First-principles data

- CuAu-ordered copper indium diselenide, (001)-plane biaxial strain: +2%: r2SCAN volume 24.9 Å³/atom; vs expt.: unstrained CuInSe2 (I-42d): volume = 24.26 Å³/atom (diffraction)
- ordered Cd$_{0.5}$Zn$_{0.5}$SnO$_{3}$ (R3, #146): PBEsol volume 12.1 Å³/atom
- ZnSnO$_{2}$ (Imma, #74): PBE+D3(BJ) volume 16.8 Å³/atom
- InGaAlP3 (P63mc): HSE06 calculated minimum direct band gap 1.919 eV
- Ga$_{2}$Al$_{2}$PN$_{3}$ (Pmm2, #25): PBE volume 13.2 Å³/atom
- NiTi martensite: MEAM (force field) (remark: doubtful: it relaxed to a cell whose proportions differ from the given one's by over 8%) volume 14.0 Å³/atom; vs expt.: volume = 13.68 Å³/atom (diffraction)
- AgLaO$_{2}$ (R$\bar{3}$m, #166), using the KLaO$_{2}$ cell parameters: PBE+D3 hole eff. mass (directional harmonic avg.) 1.010 m₀
- LaTaN$_{2}$O (Fmmm, #69), uniaxial strain ∥ [010]: +1%: r2SCAN longest Ta bond length in the first coordination shell 2.081 Å, mean ε$_{trans}$ -0.229 %
- Sc$_{2}$FeAlO$_{6}$ (C2/m, #12): MACE-MPA-0 (machine-learned potential) volume 11.3 Å³/atom
- cobalt (Co) (Fm$\bar{3}$m, #225): PW91 average DOS within approximately ±0.2 eV of the Fermi level 1.126 states/eV per atom, average Fermi velocity 3.832 10⁵ m/s, spin polarisation in the vicinity of the Fermi level -73.75 %, largest single-site spin moment (m$_{max}$) 1.693 μB; vs expt.: Co (cubic close-packed (fcc), nanocrystalline, Fm-3m): ordered moment = 1.8 μB (film, 21.6 nm, for Co, 300 K, SQUID magnetometry)
- ordered BaHf$_{0.5}$Zr$_{0.5}$O$_{3}$ (P4/mmm, #123), (110)-plane biaxial strain: -2.4%: PBEsol (remark: doubtful) static relative permittivity 55.9
- ordered AlSe$_{0.75}$S$_{0.25}$ (P3m1, #156): GW (G0W0@PBE) calculated band gap 2.12 eV
- hexagonal close-packed thulium, -3% strain along [11$\bar{2}$0], no Poisson relaxation: PBEsol average DOS within approximately ±0.2 eV of the Fermi level 8.575 states/eV per atom, average Fermi velocity 0.456 10⁵ m/s, spin polarisation in the vicinity of the Fermi level -89.11 %, largest single-site spin moment (m$_{max}$) 1.207 μB, σ$_{uniaxial}$ (tensile > 0) -1.482 GPa; vs expt.: unstrained Tm (hexagonal, P63/mmc): ordered moment = 7 μB (for Tm, neutron diffraction)
- SnHgSe2 (R-3m): PBEsol average DOS within approximately ±0.2 eV of the Fermi level 0.391 states/eV per atom, average Fermi velocity 7.471 10⁵ m/s
- hafnium oxide (HfO$_{2}$) (P$\bar{3}$m1, #164): r2SCAN+rVV10 (remark: without LO-TO splitting) highest phonon wavenumber at q = 0 (without LO–TO splitting) 569 cm^-1; vs expt.: HfO2 (P21/c): highest zone-centre phonon = 773 cm⁻¹ (Raman scattering)
- MoVTe$_{4}$ (P$\bar{6}$m2, #187): LDA average DOS within approximately ±0.2 eV of the Fermi level 0.423 states/eV per atom, spin polarisation in the vicinity of the Fermi level -14.74 %, largest single-site spin moment (m$_{max}$) 0.713 μB
- CdHg4Se5 (Imm2): Stillinger-Weber (force field) (remark: without LO-TO splitting) highest phonon wavenumber at q = 0 (without LO–TO splitting) 239 cm^-1
- Ga$_{2}$AlPAs$_{2}$ (Imm2, #44): PBEsol compression modulus 75 GPa
- Ac$_{2}$ZnSn (Fm$\bar{3}$m, #225), (001)-plane biaxial strain: -0.5%: rSCAN average DOS within approximately ±0.2 eV of the Fermi level 0.788 states/eV per atom, average Fermi velocity 3.985 10⁵ m/s
- In2GaAl5N8 (P3m1), +1.6% biaxial strain in the (0001) plane: PET-MAD-S 1.6 (machine-learned potential) energy relative to the unstrained structure 6.967 meV atom⁻¹, mean in-plane stress (negative in compression) 5.791 GPa
- Sc2AlSb3 (P-6m2): PBEsol average DOS within approximately ±0.2 eV of the Fermi level 0.321 states/eV per atom
- Ni$_{4}$TiSnO$_{8}$ (F$\bar{4}$3m, #216): MACE-MPA-0 (machine-learned potential) (remark: not the ground state; without LO-TO splitting) highest phonon wavenumber at q = 0 (without LO–TO splitting) 649 cm^-1
- aluminum thiophosphate (AlPS$_{4}$) (P$\bar{4}$2c, #112), (001)-plane biaxial strain: +3%: PET-MAD-S 1.6+D3(BJ) (machine-learned potential) volume 24.6 Å³/atom; vs expt.: unstrained AlPS4 (P222): volume = 23.99 Å³/atom (diffraction)
- NaCa$_{2}$LaTi$_{4}$O$_{12}$ (P$\bar{4}$2m, #111), (100) biaxial strain, ε$_{∥}$ = +1.6%, ε$_{⊥}$ = 0: PBE mean distance to the closest neighbouring atom 2.088 Å, smallest first-neighbour distance of lanthanum 2.507 Å, longest La bond length in the first coordination shell 2.764 Å
- NbRuN$_{2}$ (P$\bar{6}$, #174), P = 6 GPa: rSCAN average DOS within approximately ±0.4 eV of the Fermi level 0.565 states/eV per atom
- tantalum tetrachloride (TaCl$_{4}$) (P4/mcc, #124): PBE (remark: doubtful) average DOS within approximately ±0.4 eV of the Fermi level 0.079 states/eV per atom
- Li2TaSbO6 (R3): PET-OMat-S+D3(BJ) (machine-learned potential) lowest Γ-point phonon frequency excluding acoustic modes (imaginary reported as negative) 161.5 cm^-1
- AgCuCd (Imma, #74): MACE-MPA-0 (machine-learned potential) compression modulus 77 GPa
- γ-indium monoselenide, uniaxial strain ∥ [0001]: +1%: PBE+D3(BJ) volume 29.5 Å³/atom
- ordered W$_{0.5}$Mo$_{0.5}$S$_{2}$, sheet: LAK electron affinity (EA) 4.05 eV
- MnBi$_{2}$S$_{4}$, sheet, ε$_{biax}$ = -0.5% in plane: AM05 net spin moment 0.71 μB per atom
- VFe$_{3}$N (P4/mmm, #123): PBE (remark: doubtful) calculated band gap 0.00 eV